DFT results

Calculations on W4Se7Te [P3m1] (-1% (0001) biaxial strain) with GFN1-xTB (tight binding) yield a theoretical min. direct gap of 1.422 eV.

In experiments on NaCl (Fm-3m), the band gap is 8.8 eV (cubic). Calculations on rock-salt NaCl [Fm-3m] with GW (G0W0 from PBE) yield a theoretical min. direct gap of 7.853 eV.

With B3PW91, we obtain for B1 BaTe (-4.5% [111] uniaxial strain) a theoretical min. direct gap of 2.869 eV.

Calculations on Ba2HfPbO6 [P4/mmm] with HSEsol yield a theoretical min. direct gap of 2.623 eV.

Calculations on SnGeTe2 [R-3m] (+2% (11-20) biaxial strain) with DFT-HSE06 yield a theoretical min. direct gap of 0.270 eV.

As measured, LiNbO3 (R3c) has a smallest direct gap of 4.0 eV (single crystal, 298 K, direct transition). With HSE06@PBE, we obtain for LiNbO3 [C2/m] a theoretical min. direct gap of 5.715 eV.

Calculations on InAl3P2As2 [R3m] with DFT-r2SCAN yield a theoretical min. direct gap of 2.284 eV.

In experiments on Al2SiO5 (Pnma), the band gap is 9.1 eV (single crystal, XPS valence edge plus core-level electron energy loss onset). With DFT-PBEsol, we obtain for Al2SiO5 [C2/c] a theoretical min. direct gap of 5.794 eV.